DFT results

Within DFT (r2SCAN), Pt4B3 (R3m) is found to have a mean atomic volume of 12 A^3/atom. Within r²SCAN+D4, Li4BiSe2I3 (P-3m1) is found to have a mean atomic volume of 26 A^3/atom. Within r²SCAN+rVV10, NaInS2 (R-3m) is found to have a mean atomic volume of 21 A^3/atom. In the lab, it shows a volume of 20.76 Å³/atom (diffraction). Zr7Rh3 (P63mc) was studied in DFT (r2SCAN), where its mean atomic volume equals 21 A^3/atom. alpha-nitrogen dioxide was studied in r²SCAN+D4, where its mean atomic volume equals 13 A^3/atom. Experimentally, it has a volume of 12.94 Å³/atom (100 K, diffraction). Within DFT (r2SCAN), calcium peroxide (Pnnm) is found to have a mean atomic volume of 12 A^3/atom. CrAsTe3 (R-3m) was studied in r²SCAN+rVV10, where its mean atomic volume equals 27 A^3/atom. BaAgAs (P63/mmc) was studied in DFT (PBE), where its mean atomic volume equals 28 A^3/atom. Experimentally, it has a volume of 27.32 Å³/atom (diffraction). Within DFT (r2SCAN), W6Co6C (Fd-3m) is found to have a mean atomic volume of 12 A^3/atom. Cs2KTiF6 (Fm-3m) was studied in DFT (r2SCAN), where its mean atomic volume equals 19 A^3/atom. Experiment gives it a volume of 18.93 Å³/atom (diffraction). Within r²SCAN+D4, C2H6SBr4 (P21/m) is found to have a mean atomic volume of 18 A^3/atom. Within r²SCAN+rVV10, GdTiSi (P4/nmm) is found to have a mean atomic volume of 21 A^3/atom. Within rev-vdW-DF2, LiGeP (P3m1) is found to have a mean atomic volume of 19 A^3/atom. K2BeO2 (P21/c) was studied in DFT (r2SCAN), where its mean atomic volume equals 16 A^3/atom. MgWPt8 (P4/m) was studied in DFT (PBE), where its mean atomic volume equals 16 A^3/atom. Within DFT (r2SCAN), Rh2O3(II)-type aluminium oxide is found to have a mean atomic volume of 8 A^3/atom. As measured, Al2O3 (R-3c) has a volume of 8.47 Å³/atom (300 K, diffraction).